Computed values

crystal  symmetry  system  theory  volume per atom [A^3/atom]  experiment
copper monoxide  Cmce  -  r²SCAN+rVV10  9.9  CuO (C2/c): volume 10.13 Å³/atom (diffraction)
WSiC2  P-4m2  -  PET-OMat-S (machine-learned potential)  11.8  -
La2ScRuO6  P4/mmm  at 1.5 GPa  MACE-MPA-0 (machine-learned potential)  12.9  -
InGaTe2  I4/mcm  +1.6% uniaxial strain along [001]  DFT (PBEsol)  28.7  -